First-principles data

Within revTPSS, ordered Al1.5Ga0.5SbBi (Fmm2, orthorhombic) (-1% [010] uniaxial strain) is found to have a calculated lowest direct bandgap of 0.310 eV.
Within HSE06, ordered Hg0.4Cd0.6S0.8Se0.2 (R3m, rhombohedral) ((0001) plane strained biaxially by +3%) is found to have a calculated lowest direct bandgap of 0.766 eV, a total energy per atom referenced to zero strain of 13.91 meV atom⁻¹ and a mean biaxial stress (tension positive) of 2.762 GPa.
delafossite AgAlO2 (R-3m, rhombohedral) was studied in B3PW91, where its calculated lowest direct bandgap equals 4.526 eV.
Within HSE06, ordered Cd0.875Zn0.125S (P3m1, trigonal) (keeping the Cd7ZnSe8 lattice) is found to have a calculated lowest direct bandgap of 1.850 eV.
ordered Mg0.25Hg0.75Se0.5Te0.5 (Cmm2, orthorhombic) was studied in HSE06, where its calculated lowest direct bandgap equals 0.642 eV and its directionally averaged hole effective mass (harmonic mean) equals 0.160 m_0.
TeSe3O12 (P2, monoclinic) ([001], [010] shear strain component = +3%) was studied in HSE06, where its calculated lowest direct bandgap equals 2.811 eV.
Within DD-RSH-CAM, Ca3Al2Te6 (R3, rhombohedral) ((0001) plane strained biaxially by -3%) is found to have a calculated lowest direct bandgap of 2.215 eV.
Within HSE06, wurtzite ZnS ([0001], [11-20] shear strain component = +6.75%) is found to have a calculated lowest direct bandgap of 3.172 eV. In the lab, unstrained ZnS (2H, P63mc) shows a band gap of 3.91 eV (2 K, gap at Gamma).
Within HSE06, AcCuOTe (P4/nmm, tetragonal) ((001) plane strained biaxially by +1%) is found to have a calculated lowest direct bandgap of 2.155 eV.
WAlO4 (C2/m, monoclinic) was studied in HSE06, where its calculated lowest direct bandgap equals 2.395 eV.
Within GW (G₀W₀@r2SCAN), YScO3 (P21/m) is found to have a calculated lowest direct bandgap of 5.863 eV.
AlGaSe5 (I-4) was studied in HSE12s, where its calculated lowest direct bandgap equals 2.485 eV.
Within HSE06, CsKNaSb (P-3m1, trigonal) (-3% [11-20] uniaxial strain) is found to have a calculated lowest direct bandgap of 0.927 eV, a total energy per atom referenced to zero strain of 2.972 meV atom⁻¹ and a longitudinal stress in uniaxial tension (+) or compression (−) of -0.764 GPa.
Pb3SeTe2 (Immm, orthorhombic) ((001) plane strained biaxially by +2%) was studied in LC-ωPBE, where its calculated lowest direct bandgap equals 4.412 eV.
cubic perovskite CsYbCl3 (Pm-3m) (+2.4% uniaxial strain along [110], other dimensions held) was studied in LDA, where its calculated lowest direct bandgap equals 0.634 eV.
Within LDA, K2HSCl (P21/m, monoclinic) is found to have a calculated lowest direct bandgap of 3.496 eV.
ZnSiN2 (P3m1, trigonal) was studied in r2SCAN0, where its calculated lowest direct bandgap equals 3.065 eV.
Within HSE06, SrSeO4 (I41/a, tetragonal) is found to have a calculated lowest direct bandgap of 5.945 eV.
K2CaH3F (Immm, orthorhombic) ((001)-plane biaxial strain: +1%, cell clamped out of plane) was studied in r2SCAN, where its calculated lowest direct bandgap equals 3.838 eV.
Within PBEsol+D3(BJ), ordered Mg0.5Cd0.25Zn0.25Se (R3m, rhombohedral) (keeping the Mg2CdZnS4 lattice) is found to have a calculated lowest direct bandgap of 1.636 eV.
Within GLLB-SC, B3 BeTe is found to have a calculated lowest direct bandgap of 4.931 eV. Experiment gives it a smallest direct gap of 4.1 eV (298 K).
Within HSE06, ordered Mo0.75W0.25O3 (P1, triclinic) is found to have a calculated lowest direct bandgap of 2.845 eV.
InAlWO6 (P-31c, trigonal) was studied in HSE06, where its calculated lowest direct bandgap equals 4.313 eV.
Within r2SCAN0, Ge5Si (P3m1, trigonal) ([0001] axis strained by +1.6%, remaining dimensions unchanged) (remark: doubtful: the run may have ended in a false, metastable or unconverged electronic or spin state) is found to have a calculated lowest direct bandgap of 1.856 eV.
Within MN12-SX, Ca2MgSe3 (P-3m1, trigonal) (keeping the Ca2MgS3 lattice) is found to have a calculated lowest direct bandgap of 4.056 eV.
Na2ScInI4Br2 (P-1, triclinic) was studied in LC-ωPBE, where its calculated lowest direct bandgap equals 7.483 eV.
SrN3I (P21/m, monoclinic) was studied in DD-r2SCANH, where its calculated lowest direct bandgap equals 5.260 eV.
HfZr2SiC4 (P3m1, trigonal) was studied in DD-r2SCANH, where its calculated lowest direct bandgap equals 1.614 eV.
Sr3P2 (P-3m1, trigonal) was studied in HSE06, where its calculated lowest direct bandgap equals 1.790 eV.
ordered CdSe0.2Te0.8 (R3m, rhombohedral) ((0001) plane strained biaxially by -1%) was studied in r2SCAN0, where its calculated lowest direct bandgap equals 2.106 eV, its total energy per atom referenced to zero strain equals 1.660 meV atom⁻¹ and its mean biaxial stress (tension positive) equals -0.802 GPa. In the lab, unstrained CdSe0.2Te0.8 (alloy, F-43m) shows a band gap of 1.43 eV (photoluminescence).
BaMgTe2 (Cmcm, orthorhombic) was studied in evGW0@r2SCAN, where its calculated lowest direct bandgap equals 2.886 eV.
c-Zr3N4 (I-43d, cubic) was studied in TASK, where its calculated lowest direct bandgap equals 1.272 eV. Experiment gives it a band gap of 1.6 eV (cubic (c-Zr3N4)).